Calculated properties

In experiments on unstrained Bi2Te3 (R-3m), the band gap is 0.15 eV (0 K). Calculations on Bi2Te3 (space group R-3m) (+2% biaxial strain in the (0001) plane, other dimensions held) with r2SCAN+rVV10 yield a calculated E$_{gap}$ of 0.6 eV. With HSE06@PBE, we obtain for S$_{2}$SnSr (space group P2$_{1}$/c) a calculated E$_{gap}$ of 1.7 eV. With DFT-LDA, we obtain for Ba$_{2}$O$_{6}$TaTi (space group P4/mmm) (sheared by +1.12% between the [100] and [001] axes) a calculated E$_{gap}$ of 0.0 eV. Experimentally, N4Si3 (amorphous) has a band gap of 5.0 eV (stoichiometric). Calculations on beta-N$_{4}$Si$_{3}$ (space group P6$_{3}$/m) (relaxed from P63) with HSE06@PBE yield a calculated E$_{gap}$ of 5.7 eV. Experiment gives SiC (4H, P63mc) at ambient pressure a band gap of 3.23 eV (approximate). With GW (G₀W₀@PBE), we obtain for 4H-SiC (space group P63mc) (at 9 GPa) a calculated E$_{gap}$ of 3.1 eV. Calculations on N$_{3}$NbZr$_{2}$ (space group P$\bar{6}$) with WC yield a calculated E$_{gap}$ of 0.0 eV. Calculations on CdMg2ZnO4 (space group Amm2) (+2.4% biaxial strain in the (001) plane, other dimensions held) with AM05 yield a calculated E$_{gap}$ of 1.5 eV. Calculations on CGe$_{2}$Pb (space group R3m) (under biaxial strain of +1.6% in the (11$\bar{2}$0) plane, other dimensions fixed) with DFT (PBEsol) yield a calculated E$_{gap}$ of 0.0 eV. With PBE0, we obtain for KLaO$_{6}$Sn$_{2}$ (space group P4/mmm) a calculated E$_{gap}$ of 3.4 eV. Measurements on unstrained O3W (γ, monoclinic I) find a band gap of 2.6 eV (298 K). With HSEsol, we obtain for O$_{3}$W (space group Pm$\bar{3}$m) (+1.6% (110) biaxial strain) a calculated E$_{gap}$ of 1.6 eV. Calculations on CoCu$_{2}$Se$_{4}$Sn (space group C2) (+3% (001) biaxial strain) with DFT-LDA yield a calculated E$_{gap}$ of 0.0 eV. As measured, LaNbO4 (C2/c) has an optical gap of 4.35 eV (from a fit that allows for excitons, at an unstated temperature, by diffuse reflectance, on a powder). With r2SCANh, we obtain for scheelite LaNbO$_{4}$ (external pressure of 6 GPa) (remark: doubtful: the step to a band edge, which was taken from another method's bands, may not hold here) a calculated E$_{gap}$ of 5.5 eV. With DFT (PBEsol), we obtain for a sheet of LaZrBr2 (+3.6% biaxial strain in its plane) a calculated E$_{gap}$ of 0.0 eV. With HSE06@PBE, we obtain for Al$_{6}$AsP$_{5}$ (space group P3m1) a calculated E$_{gap}$ of 2.0 eV. With vdW-DF-cx, we obtain for B2 CuTi a calculated E$_{gap}$ of 0.0 eV. With hybrid DFT (HSE06), we obtain for ordered Ge$_{0.25}$Si$_{0.75}$ (space group P2$_{1}$/m) a calculated E$_{gap}$ of 0.8 eV.